DFT results

With DFT (PBEsol), we obtain for Co15Al4 (P4/mmm, No. 123) a lattice constant a of 3.546 Å, a lattice constant c of 16.95 Å, a density of 7.731 g/cm³ and a mean distance to the nearest neighbour of 2.434 Å. With DFT (PBE), we obtain for cadmium metasilicate (Pmn2_1, No. 31) (fixed ZnSiO3 cell) (remark: doubtful) a hole mass (harmonic mean over directions) of 2.529 m_e. Calculations on BaFe2HfO6 (R3, No. 146) ((10-10) in-plane biaxial strain of +1%) with DFT (PBE) yield a largest spin moment on one atom of 3.746 μB, an energy relative to the unstrained cell of 1.291 meV/atom and a mean in-plane stress, positive in tension of 1.712 GPa. With rVV10, we obtain for GaB2N2P (Amm2) (on the lattice of AlB2N2P) (remark: doubtful) a hole mass (harmonic mean over directions) of 0.803 m_e. Calculations on HfVSe4 (Pc, No. 7) with DFT (PBE) yield a density of states within about 0.4 eV of the Fermi level of 0.356 states/eV per atom, a spin polarisation near the Fermi level of 72.64 % and a largest spin moment on one atom of 1.289 μB. Calculations on GaSc4Al2N7 (I4mm, No. 107) ((110) in-plane biaxial strain of +0.75%) with DFT (PBE) yield a volume of 10.7 Å³/atom. With LAK, we obtain for CdInAlO4 (R3m) (+1.5% biaxial strain in the (0001) plane, other dimensions held) a mean electron mass of 0.26 m_e. Calculations on cuprite (red copper oxide) ((001) in-plane biaxial strain of +1.6%) with rigid-ion Morse (force field) (remark: without LO-TO splitting) yield a top optical phonon of 721 cm-1. In the lab, unstrained Cu2O (cuprite, Pn-3m) shows a highest zone-centre phonon of 605 cm⁻¹ (single crystal, infrared reflectance with Kramers-Kronig transformation). With DFT (LDA), we obtain for a free-standing 2D crystal of GeBiSbS4 (+1% in-plane uniaxial strain perpendicular to the shortest lattice vector) a computed band gap of 0.00 eV. With DFT (PBE), we obtain for Sn2GeSi (R3m) an energy of formation of 0.18 eV/atom. Calculations on a free-standing 2D crystal of Bi3SbTe6 (both in-plane lattice constants changed by +3%) with PBE+D3(BJ) yield a hole mass (harmonic mean over directions) of 0.571 m_e, an energy relative to the unstrained cell of 13.44 meV/atom and a mean in-plane stress, positive in tension of 2.081 N/m. Calculations on guyanaite (HCrO2) (Pmn2_1, No. 31) with r2SCAN+rVV10 (remark: not the ground state) yield a computed band gap of 2.01 eV. Experiment gives HCrO2 (phase not stated) an optical gap of 3.0 eV (n-type inner layer of passive film on Cr, pH 8.5 buffer, photocurrent spectroscopy).